Calculated properties

formula, symmetry, case, method, remark, highest spin magnetic moment among all atomic sites [μB], experimental value
tetragonal Mn3OSn, P-4m2, -, HSE06, -, 4.297, -
tetragonal GeMn2O7Sr2, P-421m, -, r2SCAN, -, 3.670, -
tetragonal BaMnSb2, I4/mmm, external pressure of 3 GPa, PBE+U, -, 4.330, "BaMnSb2 (I4/mmm): ordered moment = 3.95 μB (for Mn, at 4 K, by neutron diffraction, on a single crystal)"
trigonal CaCrF6In, P321, -, PBE+U, -, 2.940, -
rhombohedral Cl6K3MnNa, R-3c, in the ferromagnetic phase, LDA, -, 4.233, -
monoclinic Ca2GaMn2, C2/c, -, PBE, -, 3.540, -
orthorhombic K2Mn2O6Zn, C2221, -, PBE+U, -, 3.120, -
Pb2RuNbO6, P4/mcc, -, PBEsol, -, 0.584, -
rhombohedral Co3InSi6, R-3m, -, PBE, -, 0.000, -
tetragonal MoO7Sr3V, I4mm, -, WC, doubtful, 0.651, -
MnBi2S4, -, sheet, RPBE, -, 4.259, -
monoclinic MnTe2Zn, Cm, -, rev-vdW-DF2+U, -, 4.525, -